Calculated properties

* chromium monocarbide [Fm-3m, #225]: r²SCAN (remark: doubtful; without LO-TO splitting) highest Γ-point phonon frequency 435 cm-1
* CdMgSSe [Cm, #8]: r²SCAN static k value 8
* Pd3In [Pm-3m, #221]: PET-OMAD-S (machine-learned potential) E_form -0.5 eV/atom [experiment: Pd3In (I4/mmm): formation enthalpy = -212.6 kJ/mol (powder, 320 K, liquid-tin solution calorimetry)]
* IrGe2 [Fm-3m]: r2SCAN+rVV10 E_form -0.2 eV/atom
* CsH2P [Amm2, #38]: HSE theoretical E_gap 2.6 eV
* BFCl2 [Cmcm], at 6 GPa: HSE06+BSE lowest direct exciton binding energy 2.264 eV, photon energy of the first optically allowed exciton resonance 5.160 eV, index of refraction at 589 nm (excitons included) 1.814
* CsRb3I8 [Cm, #8]: GGA-PBEsol frequency of the lowest Γ-point optical mode (negative values denote imaginary frequencies) 14.88 cm-1
* LiTlTiF6 [P312, #149]: RS-DDH theoretical smallest direct gap 6.864 eV
* InAl3P2Bi2 [Cmm2, #35]: r²SCAN volume per atom 27 A^3/atom
* Li2O [Fm-3m]: HSE (remark: without LO-TO splitting) highest Γ-point phonon frequency 542 cm-1 [experiment: highest zone-centre phonon = 520 cm⁻¹ (antifluorite, powder, Raman spectroscopy)]
* BaAgO4 [P-1, #2]: LC-ωPBE isotropic shear modulus μ (Hill approximation) 20.20 GPa, Young's modulus (Voigt–Reuss–Hill average) 54.04 GPa, highest Γ-point phonon frequency of the simulation cell 1340 cm-1, Poisson's ratio (Hill) 0.338, longitudinal sound speed in the polycrystalline material 3.867 km s⁻¹, S-wave velocity of the polycrystalline material 1.914 km s⁻¹
* Ba2SrRuS6 [I4/m, #87]: PBEsol+DMFT largest long-lived d-shell local moment in the paramagnetic state 0.281 μ_B, largest instantaneous d-electron local moment 1.298 μ_B, quasiparticle mass enhancement 1.290
* BaLa2SnO6 [R3, #146], +3% uniaxial strain along [0001]: r²SCAN theoretical smallest direct gap 3.953 eV
* Cs3TeO4F [P-43m, #215]: GGA-PBEsol Poisson's ratio (Hill) 0.329, longitudinal sound speed in the polycrystalline material 2.843 km s⁻¹, S-wave velocity of the polycrystalline material 1.435 km s⁻¹, θ_D from elastic constants 162.5 K
* SnGe5Se5Te [P3m1, #156], at 0.5 GPa: r²SCAN frequency of the lowest Γ-point optical mode (negative values denote imaginary frequencies) 30.70 cm-1
* TiMoPtAl [Pmmm, #47]: r²SCAN DOS within ~0.2 eV of E_F 0.806 states/eV per atom, avg. Fermi velocity v_F 3.291 10⁵ m/s, free-carrier plasma energy averaged over all directions 4.686 eV, directionally averaged resistivity–mean free path product 9.294 10⁻¹⁶ Ω m²
* D0a NbNi3: MS-PBEl volume per atom 12 A^3/atom [experiment: volume = 12.32 Å³/atom (diffraction)]
* gallium monochloride [C2/m, #12], +3.6% shear strain between [100] and [010]: r2SCAN+D3(BJ) strain-induced change in total energy 1.628 meV per atom, τ 0.535 GPa
* Rb2CrF5 [P4/mmm, #123], +4.5% biaxial strain in the (001) plane, other dimensions held: r2SCAN+rVV10 maximum spin magnetic moment on a single atom 2.533 μ_B
* KRb3Pd2H4 [Amm2]: GGA-PBEsol K_0 17 GPa
* Ga4NP2As [Pmm2, #25]: GGA-PBEsol volume per atom 18 A^3/atom
* Ca2Zn3SSe4 [R3m, #160]: SevenNet-0 (machine-learned potential) isotropic shear modulus μ (Hill approximation) 14.06 GPa, Young's modulus (Voigt–Reuss–Hill average) 38.19 GPa, second-order elastic constant C11 65.50 GPa, second-order elastic constant C12 30.49 GPa, second-order elastic constant C13 30.75 GPa, second-order elastic constant C33 91.96 GPa
* LaPtGe3 [I4mm, #107], +3% uniaxial strain along [001]: HSE frequency of the lowest Γ-point optical mode (negative values denote imaginary frequencies) 77.26 cm-1
* ZnPbP2 [I-42d]: GAM (remark: without LO-TO splitting) highest Γ-point phonon frequency 308 cm-1
* Zr2Co3Al [R-3m, #166]: RPA@r2SCAN E_form -0.4 eV/atom
* HgZn3STe3 [R3m, #160]: Stillinger-Weber (force field) frequency of the lowest Γ-point optical mode (negative values denote imaginary frequencies) 35.83 cm-1
* Ga4NP2Sb [P-4m2, #115]: r²SCAN E_form -0.2 eV/atom
* SrCaCdAsSb [Cmc2_1, #36], +1% uniaxial strain along [100]: r²SCAN (remark: without LO-TO splitting) highest Γ-point phonon frequency 216 cm-1
* BaMoBiO6 [P312, #149]: PBEsol+U volume per atom 17 A^3/atom
* AlB2-type hafnium diboride: LDA volume per atom 10 A^3/atom [experiment: volume = 9.90 Å³/atom (diffraction)]
* Nb3CrC4 [Pm-3m, #221], -1% biaxial strain in the (001) plane: PET-OMat-S (machine-learned potential) (remark: without LO-TO splitting) highest Γ-point phonon frequency 599 cm-1
* MoWGe4 [Cmmm], at 6 GPa: PET-OMat-S (machine-learned potential) frequency of the lowest Γ-point optical mode (negative values denote imaginary frequencies) 126.2 cm-1